DFT results

[HSE] CdZn₃S₄ (R3m, rhombohedral): computed least direct gap = 2.71 eV, computed band gap with spin-orbit coupling = 2.68 eV; vs experiment: Cd0.25Zn0.75S (alloy, P63mc): band gap 3.2 eV (film, optical absorption)
[r2SCAN0] CdPd₇BrF₁₅ (R3, rhombohedral): largest atomic moment = 1.52 μB, magnetisation = 0.07 T, lead of parallel spins over the best other order = -35.8 meV per magnetic atom